| Formula | Space group | System | Functional | Remark | Result | measured |
|---|---|---|---|---|---|---|
| HoMn9In2 | P63/mmc | - | DFT-PBE | - | ΔEf 0.14 eV atom⁻¹ | - |
| Ti3VSi4 | Pmmm | +3% biaxial strain in the (010) plane, other dimensions held | DFT-PBE | doubtful: the average over energy may be far from the value at the Fermi level itself, and can even change the other way | density of states within about 0.2 eV of the Fermi energy 0.714 states/eV per atom | - |
| ordered NbS1.5Se0.5 | R3m | - | DFT (LDA) | - | density of states within about 0.2 eV of the Fermi energy 0.877 states/eV per atom | - |
| Ca3ZnO4 | Pm-3m | - | mBJ | - | calculated lowest direct bandgap 3.718 eV | - |
| Hf7V | P-6m2 | -2% biaxial strain in the (0001) plane | DFT-PBEsol | doubtful | elastic strain energy 10.06 meV per atom; average of the two in-plane principal stresses (tension taken as positive) -3.911 GPa | - |
| h-BN | - | under biaxial strain of -1.5% in the (0001) plane, other dimensions fixed | rev-vdW-DF2 | without LO-TO splitting | highest-frequency Γ mode without LO–TO splitting 1430 cm⁻¹ | unstrained BN (hexagonal, AA' stacking, P63/mmc): highest zone-centre phonon 1367 cm⁻¹ (infrared spectroscopy) |
| LaNiSnH2 | P63/mmc | uniaxially strained by -1.5% along [0001] | DFT (r2SCAN) | - | density of states within about 0.2 eV of the Fermi energy 0.320 states/eV per atom; elastic strain energy 0.822 meV per atom; uniaxial stress σ (positive in tension) -1.410 GPa | - |
| CdI2-type HfSe2 | - | -3% equibiaxial strain in (0001) | LAK | - | calculated lowest direct bandgap 1.471 eV | unstrained HfSe2 (1T, P-3m1): smallest direct gap 2.02 eV (reflectivity) |
| MgZnSnSe4 | I-4 | - | PET-MAD-S 1.6 (machine-learned potential) | - | elastic constant C44 27.39 GPa; νH 0.266; longitudinal wave velocity of the polycrystalline aggregate 3.481 km s⁻¹; S-wave velocity of the polycrystalline material 1.966 km s⁻¹; θD^el 216.4 K | - |
| HfW3Mo2N6 | P-3m1 | - | MACE-MPA-0 (machine-learned potential) | - | lowest optical-branch frequency at the BZ center (negative for an imaginary mode) 62.21 cm⁻¹ | - |
| ordered Sc0.8Al0.2N | I4/mmm | uniaxially strained by -1% along [100] | DFT-PBE | - | mean atomic volume 10.9 Å^3/atom | - |
| Ti7Nb2 | P-6m2 | - | PET-OMat-S (machine-learned potential) | - | VRH shear modulus G 42.27 GPa; aggregate Young's modulus Y (VRH) 113.3 GPa; elastic constant C11 203.5 GPa; elastic constant C12 95.45 GPa; elastic constant C13 57.57 GPa; elastic constant C33 231.4 GPa | - |
| rock-salt AlAs | - | - | DFT-PBEsol | - | bulk elastic modulus 90 GPa | AlAs (zincblende, F-43m): bulk modulus 77 GPa |
| AlAsO4 | P3121 | - | MACE-MPA-0 (machine-learned potential) | - | mean atomic volume 14.8 Å^3/atom | volume 13.66 Å³/atom (diffraction) |
| SmB5P | P4mm | - | DFT-PBE | - | ΔEf -0.13 eV atom⁻¹ | - |
| CdHgZnSe3 | P3m1 | - | DFT (r2SCAN) | - | VRH shear modulus G 17.40 GPa; aggregate Young's modulus Y (VRH) 47.13 GPa; elastic constant C11 78.48 GPa; elastic constant C12 39.13 GPa; elastic constant C13 38.55 GPa | - |